First-principles data

DFT-r2SCAN predicts that GaPt2 (space group Fm-3m) has a volume per atom of 16.5 A^3/atom. In the lab, GaPt2 (Pmma) shows a volume of 14.67 Å³/atom (diffraction).
DFT-r2SCAN gives HfMgO6W (space group R3) a volume per atom of 12.3 A^3/atom.